Simulation summary

Task: estimate the r2SCAN+rVV10 result for Ge15Se2 in P-3m1.
Answer: density 5.27 g/cm^3, ΔE vs. competing phases 34 meV per atom and E_coh 3.92 eV/atom

Task: estimate the r2SCAN+D4 result for GeSeS in P-1.
Answer: density 3.85 g/cm^3 and ΔE vs. competing phases 13 meV per atom
Measurements on GeSeS (α) find a density of 4 g/cm³.

Q: What does hybrid DFT (HSE06) give for ordered Hg17.5Cd0.5O19 in P1?
A: The formation energy is -0.27 eV/atom.

Q: What does DFT (r2SCAN) give for ZnSe (zinc selenide) in P-3m1?
A: The incompressibility is 18 GPa.
Measurements on ZnSe (F-43m) find a bulk modulus of 62.4 GPa.

Task: estimate the hybrid DFT (HSE06) result for Li2CaO2 in P-3m1.
Answer: computed band gap Eg 6.38 eV

Task: estimate the DFT (r2SCAN) result for GaPaO4 in P2/c.
Answer: G-modulus 75 GPa and E-modulus 198 GPa

Q: What does DFT (r2SCAN) give for Cr3B2 in Cmmm?
A: The V/N is 9.1 A^3/atom.

Q: What does r2SCAN+rVV10 give for the (101) surface of Zn4Sb2Te3 in I41/amd?
A: The surface energy is 0.46 J m-2.

Q: What does DFT (r2SCAN) give for LiTaB3 in R-3m?
A: The mean specific surface energy of the Wulff polyhedron is 0.84 J m-2, the percentage area of the main crystallographic form in the equilibrium habit is 68 %, the degree of flatness of the equilibrium particle shape is 5.4, the particle elongation (Gibbs–Wulff construction) is 1, the degree of sphericity of the equilibrium crystal habit is 0.61 and the formation energy at a particle size of 5 nm is -0.460 eV/atom.

Q: What does r2SCAN+rVV10 give for TaNi5Te2 in I4/mmm?
A: The density is 9.08 g/cm^3, the ΔE vs. competing phases is 87 meV per atom, the E_coh is 4.93 eV/atom and the density of states at the Fermi level is 0.61 per eV per atom.

Q: What does DFT (r2SCAN) give for the (0001) surface plane of Ti2O2N in P-3m1?
A: The work function Φ is 5.57 eV.

Q: What does DFT (r2SCAN) give for the (111) surface plane of Ta3Al2C in P4_132?
A: The surface energy is 2.61 J m-2.

Task: estimate the DFT (r2SCAN) result for the (100) surface of TiTaW2 in Fm-3m.
Answer: surface energy 2.96 J m-2

Task: estimate the DFT (r2SCAN) result for Pb7Ti3O7I12 in P-3.
Answer: V/N 34.1 A^3/atom

Q: What does HSEsol give for Pm30SnN30S in R-3?
A: The density is 8.15 g/cm^3 and the ΔE vs. competing phases is 39 meV per atom.

Q: What does DFT (r2SCAN) give for TaCoNi2 in Amm2?
A: The incompressibility is 231 GPa.

Q: What does DFT (r2SCAN) give for Hf4Ge4H in R3m?
A: The V/N is 17.9 A^3/atom.

Q: What does DFT-PBEsol give for Na2SrGeSb2(PO4)6 in C2/c?
A: The formation energy is -2.15 eV/atom.

Q: What does r2SCAN+rVV10 give for In23MoSe30S6 in Cm?
A: The density is 5.68 g/cm^3, the ΔE vs. competing phases is 81 meV per atom, the E_coh is 3.39 eV/atom and the density of states at the Fermi level is 0.00 per eV per atom.

Q: What does DFT (r2SCAN) give for ScNi3B2 in P6/mmm?
A: The incompressibility is 219 GPa.

Q: What does r2SCAN+rVV10 give for the (114) surface plane of Pt2CuAl in I4/mmm?
A: The work function Φ is 4.87 eV.

Task: estimate the DFT (r2SCAN) result for Ca3(AsO4)2 (calcium arsenate) in R-3m.
Answer: V/N 12.5 A^3/atom

Q: What does hybrid DFT (HSE06) give for Li10Mg4O9 in P4_2/nmc?
A: The total magnetic moment per atom is 0.00 μB/atom.

Task: estimate the DFT (r2SCAN) result for Tc3Si in C2/m.
Answer: total magnetic moment per atom 0.00 μB/atom

Q: What does DFT (r2SCAN) give for the (310) surface plane of Zr3Si2 in P4/mbm?
A: The surface energy is 2.14 J m-2.

Task: estimate the DFT (r2SCAN) result for CaRe2O8 (calcium perrhenate) in P-3m1.
Answer: V/N 18.7 A^3/atom

Task: estimate the DFT (r2SCAN) result for the (401) surface plane of Mo4Cr4Re4Si23 in C2 (ISPIN = 1).
Answer: surface energy 2.06 J m-2

Task: estimate the DFT-PBEsol result for Mg3Sb2 in P31m.
Answer: density 3.37 g/cm^3 and ΔE vs. competing phases 135 meV per atom
When Mg3Sb2 (hexagonal, P-3m1) is measured, the density is 3.99 g/cm³ (298 K).

Q: What does DFT (r2SCAN) give for the (110) surface plane of orthorhombic calcium zirconate?
A: The surface energy is 1.35 J m-2.

Q: What does hybrid DFT (HSE06) give for Ba5Sc2Hf2O11F2 in I4/mmm?
A: The computed Eg^dir is 5.45 eV.

Q: What does hybrid DFT (HSE06) give for Si2O3S in C2/m?
A: The computed Eg^dir is 6.30 eV.

Q: What does hybrid DFT (HSE06) give for K2ZrO3 (potassium zirconate) in Pnma?
A: The computed band gap Eg is 5.28 eV.